tetragonal MgCdTe2 (P4/mmm) was studied in r2SCAN, where its V/N equals 27.4 A^3/atom.
tetragonal Hg2SeTe (P-4m2) (uniaxially strained by -4.5% along [001], zero transverse strain) was studied in PBE, where its E(ε) − E(0) equals 11.18 meV/atom and its uniaxial normal stress (compression negative) equals -2.248 GPa.
Within PBE, orthorhombic Ba3ZrTi2O9 (Amm2) (+1% (100) biaxial strain) is found to have a harmonic mean of the directional hole effective masses of 1.465 m0, an E(ε) − E(0) of 1.242 meV/atom and an average in-plane normal stress (+ tensile, − compressive) of 1.590 GPa.
Al3V3N8 (R-3m) (-4.5% biaxial strain in the (0001) plane) was studied in PBE, where its E(ε) − E(0) equals 55.38 meV/atom and its average in-plane normal stress (+ tensile, − compressive) equals -20.45 GPa.
Within PBEsol, half-Heusler ErNiSb (F-43m) (-0.75% (001) biaxial strain) is found to have a total magnetic moment per atom of 0.95 μB/atom.
Within CHGNet 0.3.0 (machine-learned potential), B2 LaHg (+3% (001) biaxial strain, out-of-plane dimension fixed) (remark: without LO-TO splitting) is found to have a highest optical phonon frequency at Γ of 47 1/cm.
Within PET-MAD-S 1.6 (machine-learned potential), Zr3Nb3C2N4 (P4mm) (remark: without LO-TO splitting) is found to have a highest optical phonon frequency at Γ of 607 1/cm.
Within optB88-vdW, tetragonal TiMoCu2 (P4mm) (remark: doubtful: it includes the strain energy of another functional's geometry) is found to have a ΔE_f of 0.08 eV atom⁻¹.
zincblende CdTe (F-43m) was studied in PBE+D3(BJ) (remark: without LO-TO splitting), where its highest optical phonon frequency at Γ equals 144 1/cm. Experiment gives it a highest zone-centre phonon of 141 cm⁻¹ (Raman scattering).
Within r2SCAN+rVV10, tetragonal Be3HgO4 (I-42m) is found to have a V/N of 8.9 A^3/atom.
Within PBE+D3(BJ), Pt3S2Se4 (P-3m1) (-1.5% uniaxial strain along [11-20]) is found to have an average transverse strain of 0.636 %.
Within PBE, monoclinic Li2TaNbO6 (C2) (-1.5% (001) biaxial strain) (remark: doubtful) is found to have a harmonic mean of the directional hole effective masses of 1.512 m0.
Within GFN1-xTB (tight binding), SnGe7Si2 (R3m) (-1% biaxial strain in the (0001) plane) is found to have a near-Fermi-level density of states (DOS, window half-width ≈ 0.2 eV) of 0.065 states/eV per atom.
Within PBE, tetragonal GaNbO4 (P-4m2) is found to have a computed minimum vertical band gap of 2.387 eV.
Within PBEsol, tetragonal Ge3Si (P-4m2) (remark: without LO-TO splitting) is found to have a highest optical phonon frequency at Γ of 395 1/cm.
Within PBEsol, a sheet of WSSe (remark: doubtful) is found to have an electron affinity of 3.86 eV.
monoclinic PbSi3C (C2/m) was studied in PBE (remark: doubtful), where its near-Fermi-level density of states (DOS, window half-width ≈ 0.2 eV) equals 0.222 states/eV per atom.
Within PBEsol, tetragonal CoNiAl (I4mm) (remark: doubtful: it includes the strain energy of another functional's geometry) is found to have a ΔE_f of -0.30 eV atom⁻¹.
Within PET-OMat-S (machine-learned potential), WRe7 (Pmmm) is found to have a Voigt–Reuss–Hill shear modulus of 139.1 GPa, a VRH Young's modulus of 365.7 GPa, a Poisson's ratio (Voigt–Reuss–Hill average) of 0.314, a polycrystalline longitudinal elastic wave velocity v_l of 5.039 km/s, a polycrystalline transverse sound velocity of 2.623 km/s and a Debye temperature from elastic constants of 352.2 K.
B2 CoFe (-1% (001) biaxial strain) was studied in PBEsol, where its V/N equals 10.9 A^3/atom. Measurements on unstrained CoFe (Pm-3m) find a volume of 11.66 Å³/atom (diffraction).
Within PBE, tetragonal NiGa2Te4 (P-42m) is found to have a near-Fermi-level density of states (DOS, window half-width ≈ 0.4 eV) of 0.705 states/eV per atom.
Pb2ZrTiO6 (P4mm) was studied in PBE, where its harmonic mean of the directional hole effective masses equals 0.575 m0.
Within PBE, Pd2Si (Fm-3m) (remark: without LO-TO splitting) is found to have a highest optical phonon frequency at Γ of 306 1/cm.
Within PBE, tetragonal ScHF2 (P4/mmm) is found to have a static dielectric constant ε_0 of 9.2.
Within PBE, orthorhombic Ba3CdSn4O12 (Pmm2) is found to have a conduction-band effective mass of 0.24 m0.
MnP-type PtGe was studied in LDA (VWN), where its near-Fermi-level density of states (DOS, window half-width ≈ 0.2 eV) equals 0.274 states/eV per atom.
rocksalt CaS (+2% uniaxial strain parallel to [001]) was studied in PBE, where its computed minimum vertical band gap equals 3.158 eV. Experiment gives unstrained CaS (NaCl structure, Fm-3m) a smallest direct gap of 5.34 eV (2 K, at X).
rhombohedral CaSnSe2 (R-3m) (+0.75% (11-20) biaxial strain) was studied in PBE, where its V/N equals 27.9 A^3/atom.
Within RPBE, orthorhombic InAlSb2 (Pmm2) is found to have a ΔE_f of 0.09 eV atom⁻¹.
Within PBE, rhombohedral Rh2O3 (R-3c) is found to have a computed band gap of 0.57 eV. In experiments on Rh2O3 (R-3c), the optical gap is 1.22 eV (corundum, 298 K, indirect, reflectance).
Within PBEsol, monoclinic Li2IrO3 (C2/m) (+3% uniaxial strain parallel to [001]) is found to have a lattice parameter a of 9.746 angstrom, a cell length b of 5.955 angstrom, a c of 5.412 angstrom, a mass density of 5.464 g/cm³, a mean nearest-neighbour (NN) spacing of 1.872 angstrom and a minimum first-shell distance around O of 1.791 angstrom.
InNaO (P4/mmm) was studied in PBEsol, where its V/N equals 16.6 A^3/atom.